DFT (PBE) gives Sc2PBr3 (P4/mmm) a cell parameter a of 5.381 angstrom, a c of 5.322 angstrom, a D$_{calc}$ of 3.887 g/cm3 and an average nearest-neighbor distance of 2.671 angstrom.
DFT (r2SCAN) predicts that tetragonal Pb$_2$ZrNbO$_6$ (P4/mmm) (biaxial ε$_∥$ = +1%, (001) plane) has an out-of-plane strain normal to (001) of -0.641 %.
rev-vdW-DF2 gives PtSiCSn (P3m1) (+1.5% biaxial strain in the (0001) plane, other dimensions held) a theoretical band gap E$_g$ of 0.00 eV.
HSE06@PBE gives PbSrHf2O6 (P4/mmm) (on the lattice of BaSrHf2O6) a theoretical direct gap E$_g$,dir of 4.719 eV.
Experiment gives unstrained Nb2O5 (C2/c) a volume of 11.91 Å³/atom (diffraction). CHGNet 0.3.0 (machine-learned potential) gives B-Nb2O5 (C2/c) (+1% uniaxial strain along [010]) a volume of 12.9 Å³ per atom.
rigid-ion Morse (force field) predicts that tetragonal BaSrZrTiO$_6$ (P4$_2$/mmc) has a volume of 13.4 Å³ per atom.
PBE+D3 predicts that tetragonal Mg$_2$SnSiN$_4$ (I$\bar{4}$) (biaxial ε$_∥$ = +2%, (001) plane) has an electron band mass of 0.26 mₑ.
DFT (PBE) predicts that cubic Y$_3$TlZnP$_4$ (P$\bar{4}$3m) (under uniaxial strain of +1.6% in the [111] direction, other dimensions fixed) has an average nearest-neighbor distance of 2.644 angstrom, a shortest bond length from Zn to its first coordination sphere of 2.495 angstrom and a longest Zn–neighbour distance in the first coordination sphere of 2.497 angstrom.
mBJ gives trigonal Ge$_3$N$_4$ (trigermanium tetranitride) (P31c) (remark: doubtful) a hole eff. mass (directional harmonic avg.) of 1.557 mₑ.
DFT (r2SCAN) predicts that rhombohedral ScInGa$_2$O$_6$ (R3) (biaxial ε$_∥$ = +0.75%, (0001) plane) (remark: doubtful) has a hole eff. mass (directional harmonic avg.) of 2.742 mₑ.
CHGNet 0.3.0 (machine-learned potential) gives CuPt-ordered InAs$_{0.5}$Sb$_{0.5}$ (biaxial ε$_∥$ = +0.5%, (10$\bar{1}$0) plane) a volume of 32.7 Å³ per atom.
DFT (r2SCAN) gives monoclinic TaNbSe$_5$ (Pm) a near-Fermi-level density of states (DOS, window half-width ≈ 0.2 eV) of 0.589 states/eV per atom.
HSEsol predicts that trigonal ordered ZnS$_{0.5}$Se$_{0.5}$ (P3m1) has a theoretical band gap E$_g$ of 2.34 eV.
DFT (PBE) predicts that orthorhombic ScSbO$_4$ (Cmmm) (applied [001]–[010] shear of +3.6%) has an average nearest-neighbor distance of 2.015 angstrom, a shortest bond length from O to its first coordination sphere of 1.976 angstrom and a longest O–neighbour distance in the first coordination sphere of 2.181 angstrom.
DFT (PBE) gives Li2MnV3O8 (R-3m) (at 2 GPa) (remark: doubtful) a largest on-site spin moment of 2.847 μB.
Measurements on Ba2LaRuO6 (P-1) find a volume of 15.59 Å³/atom (diffraction). DFT (PBE) gives Ba₂LaRuO₆ (R3̄) a volume of 16.0 Å³ per atom.